First-principles data

Calculations on rhombohedral ZnAlPS [R3m] (start: r²SCAN) with G0W0 from r2SCAN yield a minimum direct gap from r²SCAN-based G₀W₀ of 3.47 eV and an offset of the smallest direct gap above the band gap in G0W0 starting from r2SCAN of 0.07 eV.
With G0W0 from r2SCAN, we obtain for galena (lead(II) sulfide) [Fm$\bar{3}$m] (start: r²SCAN) a minimum direct gap from r²SCAN-based G₀W₀ of 0.95 eV and an offset of the smallest direct gap above the band gap in G0W0 starting from r2SCAN of 0.00 eV. When PbS (Fm-3m) is measured, the smallest direct gap is 0.41 eV (rocksalt, 300 K, direct).
With G0W0 from r2SCAN, we obtain for orthorhombic Al$_{5}$As$_{3}$Se$_{3}$ [Pmm2] (start: r²SCAN) a minimum direct gap from r²SCAN-based G₀W₀ of 2.66 eV and an offset of the smallest direct gap above the band gap in G0W0 starting from r2SCAN of 0.00 eV.
Calculations on monoclinic titanium trisulfide (TiS$_{3}$) [P2$_{1}$/m] (start: r²SCAN) with G0W0 from r2SCAN yield a minimum direct gap from r²SCAN-based G₀W₀ of 1.14 eV and an offset of the smallest direct gap above the band gap in G0W0 starting from r2SCAN of 0.02 eV. Experiment gives it an optical gap of 1.07 eV (at an unstated temperature, from the photocurrent's spectrum, on interconnected ribbons).
Calculations on CdZn4S5 [I-4] (start: r²SCAN) with G0W0 from r2SCAN yield a minimum direct gap from r²SCAN-based G₀W₀ of 3.33 eV and an offset of the smallest direct gap above the band gap in G0W0 starting from r2SCAN of 0.00 eV. Experiment gives CdZn4S5 (alloy, F-43m) a band gap of 3.25 eV (film, 190 nm, optical absorption).
With G0W0 from r2SCAN, we obtain for tetragonal hafnium germanate (HfGeO$_{4}$) [I4$_{1}$/a] (start: r²SCAN) a minimum direct gap from r²SCAN-based G₀W₀ of 6.97 eV and an offset of the smallest direct gap above the band gap in G0W0 starting from r2SCAN of 0.11 eV.
Calculations on monoclinic diindium pentatelluride (In$_{2}$Te$_{5}$) [C2/m] (start: r²SCAN) with G0W0 from r2SCAN yield a minimum direct gap from r²SCAN-based G₀W₀ of 1.64 eV and an offset of the smallest direct gap above the band gap in G0W0 starting from r2SCAN of 0.46 eV.
Calculations on Ca$_{3}$In$_{2}$Ge$_{3}$O$_{12}$ garnet (start: r²SCAN) with G0W0 from r2SCAN yield a minimum direct gap from r²SCAN-based G₀W₀ of 5.44 eV and an offset of the smallest direct gap above the band gap in G0W0 starting from r2SCAN of 0.00 eV.